Q: What does r²SCAN-L give for β-cristobalite-type GeO$_{2}$ (I-42d)?
A: The atomic volume is 15.9 Å3/atom.
When GeO2 (P42/mnm) is measured, the volume is 9.21 Å³/atom (diffraction).

Q: What does r²SCAN+D3(BJ)-ATM give for CsF$_{6}$Os (R-3) (-3% [1-100] uniaxial strain)?
A: The atomic volume is 17.1 Å3/atom.

Task: estimate the MS2 result for H$_{4}$PtRb$_{2}$ (I4/mmm).
Answer: atomic volume 20.9 Å3/atom

Task: estimate the r2SCAN meta-GGA result for ordered Mg$_{1.5}$Zn$_{0.5}$CuSi (P3m1).
Answer: atomic volume 16.2 Å3/atom

Task: estimate the optB88-vdW result for PdV$_{2}$ (Fmmm).
Answer: atomic volume 14.0 Å3/atom

Task: estimate the r2SCAN meta-GGA result for Al$_{2}$SeTe$_{4}$ (I4/m).
Answer: atomic volume 31.6 Å3/atom

Q: What does r2SCAN meta-GGA give for ordered Ba$_{0.25}$Sr$_{0.75}$SnO$_{3}$ (P4/mmm)?
A: The atomic volume is 13.6 Å3/atom.

Q: What does optB88-vdW give for PdSe$_{2}$ (P2$_{1}$/c) (under biaxial strain of +1% in the (001) plane)?
A: The atomic volume is 22.6 Å3/atom.
In the lab, unstrained PdSe2 (Pbca) shows a volume of 21.20 Å³/atom (diffraction).

Task: estimate the r²SCAN+SOC result for ordered Hf$_{0.5}$Ti$_{0.5}$Ir (Imma).
Answer: atomic volume 16.1 Å3/atom

Task: estimate the MACE-MPA-0 (machine-learned potential) result for ordered Cd$_{0.5}$Zn$_{0.5}$SnAs$_{2}$ (I-4) (P = 3 GPa).
Answer: atomic volume 26.5 Å3/atom

Q: What does r2SCAN meta-GGA give for Au$_{3}$FrS$_{2}$ (C2/m)?
A: The atomic volume is 30.9 Å3/atom.

Task: estimate the TM result for AlBAs2 (P-4m2) (+0.5% biaxial strain in the (001) plane).
Answer: atomic volume 18.0 Å3/atom